First-principles data

Within PBE, bcc cobalt is found to have a magnetic moment of 1.7 μB/atom. In experiments on it, the saturation moment per atom is 1.41 μB (bcc).
NbP (niobium phosphide) (space group P-6m2, No. 187) (+1.5% biaxial strain in the (0001) plane) was studied in PBE, where its density of states within about 0.2 eV of the Fermi level equals 0.311 states/eV per atom, its mean Fermi velocity equals 3.151 10⁵ m/s, its energy relative to the unstrained cell equals 5.848 meV/atom and its mean in-plane stress, positive in tension equals 3.795 GPa.
Within PET-OMat-S (machine-learned potential), Sn8AuPd (space group C222, No. 21) (+1.5% biaxial strain in the (001) plane) is found to have a volume of 26 Å³/atom.
AlInZn2O5 (space group P63/mmc, No. 194) (+1% biaxial strain in the (0001) plane) was studied in r²SCAN, where its strain normal to the (0001) plane equals -0.825 %.
FeMnTi2 (space group P4/mmm, No. 123) (+1.5% biaxial strain in the (001) plane) was studied in LDA, where its density of states within about 0.2 eV of the Fermi level equals 0.698 states/eV per atom, its mean Fermi velocity equals 3.554 10⁵ m/s, its spin polarisation near the Fermi level equals -33.55 % and its largest spin moment on one atom equals 0.617 μB.
Within r²SCAN, KNbO3 (space group P4mm) (-0.75% uniaxial strain along [110]) (remark: doubtful) is found to have a hole mass (harmonic mean over directions) of 1.496 m_e.
AgBSi (space group P63/mmc, No. 194) was studied in MACE-MPA-0 (machine-learned potential) (remark: doubtful: it relaxed to a cell whose proportions differ from the given one's by over 8%), where its volume equals 14 Å³/atom.
Within PET-OMat-S (machine-learned potential), Ga2TeS (space group R-3m) is found to have a volume of 22 Å³/atom.
Within PBE+D3(BJ), a free-standing 2D crystal of Mo2W2STe7 (remark: doubtful) is found to have a work function of 4.4 eV.
Within PBE+D3(BJ), Sb2Te3 (antimony telluride) (space group R-3m, No. 166) (+3% biaxial strain in the (0001) plane) is found to have a lattice constant a of 4.402 Å, a lattice constant c of 28.86 Å, a density of 6.440 g/cm³, a mean distance to the nearest neighbour of 3.064 Å, a shortest distance from Sb to its first shell of neighbours of 3.036 Å and a longest distance from Sb to its first shell of neighbours of 3.177 Å. Experimentally, unstrained Sb2Te3 (rhombohedral, R-3m) has a density of 6.52 g/cm³ (298 K). Experimentally, unstrained Sb2Te3 (trigonal, R-3m) has a = 4.252 Å.
Within PBEsol, SnSi5C2Ge4 (space group Pm) is found to have a volume of 18 Å³/atom.
Within SevenNet-0 (machine-learned potential), rhombohedral antimony (+1% biaxial strain in the (0001) plane) is found to have a volume of 32 Å³/atom. When unstrained Sb (R-3m) is measured, the volume is 30.14 Å³/atom (diffraction).
VOCl (vanadium(III) oxychloride) (space group Pmmn, No. 59) (+1.5% biaxial strain in the (001) plane) was studied in r2SCAN+rVV10, where its volume equals 17 Å³/atom. When unstrained VOCl (Pmmn) is measured, the volume is 16.44 Å³/atom (diffraction).
RhPt2Pd2Au3 (space group P2/m) was studied in PBE, where its calculated band gap equals 0.0 eV.
Within PBE, Sn2BiAuO6 (space group Pmm2, No. 25) is found to have a volume of 14 Å³/atom.
A free-standing 2D crystal of Mo3S4Te2 (+1.6% uniaxial strain along a shortest lattice vector, other dimensions held) was studied in PBE0@PBE, where its calculated smallest direct gap equals 2.721 eV.